DFT results

PW91 gives ordered Sc$_{0.5}$Ga$_{0.5}$N in R$\bar{3}$m (remark: doubtful: it includes the strain energy of another functional's geometry) an energy of formation of -1.19 eV/atom.
AM05 gives B2 YMg in Pm$\bar{3}$m an energy of formation of -0.10 eV/atom. Experimentally, it has a formation enthalpy of -25.3 kJ/mol, or -0.131 eV per atom (by calorimetry).
PET-OMAD-S (machine-learned potential) predicts that cadmium aluminum gallium sulfide (CdAlGaS$_{4}$) in I$\bar{4}$ has an energy of formation of -0.84 eV/atom.
DFT-PBEsol predicts that Hf2CN in P-3m1 has an energy of formation of -1.31 eV/atom.
DFT-r2SCAN gives VMoN in I41md an energy of formation of -0.68 eV/atom.
DFT (LDA) predicts that Zr$_{2}$Ir intermetallic in I4/mcm has an energy of formation of -0.68 eV/atom.
DFT-PBEsol predicts that W$_{3}$Re$_{2}$ intermetallic in R$\bar{3}$m has an energy of formation of 0.08 eV/atom.
DFT-PBEsol gives InB$_{3}$P$_{4}$ in P$\bar{4}$3m an energy of formation of 0.03 eV/atom.